formula & space group & system & method & result & observed \\
\hline
Na$_{2}$HgSnS$_{4}$ & I$\bar{4}$, tetragonal & bands: hse06, direction: fastest, kelvin: 300, field: 100, length: 50 & ensemble Monte Carlo (on r²SCAN's valleys corrected by HSE06) & maximum drift velocity of electrons 1.25 10⁷ cm/s; field at which electrons reach 90% of their maximum velocity 120 kV/cm; drift velocity of electrons at 100 kV/cm 1.01 10⁷ cm/s; mean energy of electrons at 100 kV/cm 0.103 eV; mean velocity of electrons over their first 50 nm at 100 kV/cm 0.95 10⁷ cm/s; electron mobility along the field by Monte Carlo 120 cm²/(V s) & - \\
MnCoGe & Ima2, orthorhombic & - & r²SCAN & net moment 1.45 μB per atom & MnCoGe (orthorhombic TiNiSi-type, Pnma): saturation moment per atom = 1.287 μB (literature measurement) \\
ordered Ge$_{0.5}$Si$_{0.5}$As & P6$_{3}$mc, hexagonal & - & r²SCAN+rVV10 & computed band gap 0.30 eV & - \\
NaCaLuZn$_{3}$O$_{6}$ & P2$_{1}$2$_{1}$2$_{1}$, orthorhombic & - & r²SCAN & bulk modulus 120 GPa & - \\